First-principles data

| crystal | space group | system | lab value | functional | calculated E_g (direct) [eV] |
|---|---|---|---|---|---|
| Ge1 Hf2 O6 | C222, no. 21 | under 0.5 GPa pressure | - | GLLB-SC | 8.550 |
| YTaO4 | P-4m2 | at 4.5 GPa | YTaO4 (C2/c) at ambient pressure: optical gap 5.0 eV (single crystal, absorption edge from Tauc plots of polarized transmittance) | HSE06@PBE | 4.804 |
| 1T-tin(IV) sulfide | - | - | smallest direct gap 2.88 eV (optical measurement) | GW (G0W0@PBE) | 2.583 |
| Br1 Cs1 F2 In1 | Imm2, no. 44 | - | - | HSE06@PBE | 4.198 |
| LaYAl2O6 | R32 | -2.4% biaxial strain in the (0001) plane | - | HSE06@PBE | 6.456 |
| rocksalt lead(II) selenide | Fm-3m, no. 225 | under biaxial strain of +2% in the (001) plane | unstrained PbSe (rocksalt, Fm-3m): smallest direct gap 0.29 eV (300 K, direct) | GW (G0W0@LDA) | 0.577 |
| GeSi2N4 | P21/m | +1% uniaxial strain along [001], other dimensions held | - | GFN1-xTB (tight binding) | 3.726 |
| As1 Ga6 P5 | P3m1, no. 156 | - | - | HSE06@PBE | 1.669 |
| Bi1 S3 Sb1 | - | 2D form | - | hybrid DFT (HSE06) | 1.737 |
| tantalum(V) oxide (Ta2O5) | Pmm2, no. 25 | - | Ta2O5 (Amm2): band gap 4.0 eV (powder, diffuse reflectance) | HSE06@PBE | 4.415 |
| h-boron nitride | P63/mmc, no. 194 | - | BN (hexagonal (layered), P63/mmc): smallest direct gap 6.42 eV (film, 300 K, photocurrent excitation spectroscopy) | HSEsol | 4.810 |
| Co1 F4 Li1 | P21/c, no. 14 | non-spin-polarized | - | DFT (r2SCAN) | 0.858 |
| Li2 S4 Sn1 Sr1 | I-42m, no. 121 | under uniaxial strain of +2.4% in the [100] direction, other dimensions fixed | unstrained Li2 S4 Sn1 Sr1 (tetragonal, I-42m): band gap 3.1 eV | HSE06@PBE | 3.565 |
| ZrTiSn2S8 | C2/m | - | - | HSE03 | 0.810 |
| As2 Ga5 P2 Sb1 | Imm2, no. 44 | same cell size and shape as Al5P2As2Sb | - | HSE06+D3(BJ) | 1.226 |
| N8 Si3 Zr3 | P-6, no. 174 | - | - | HSE03 | 3.000 |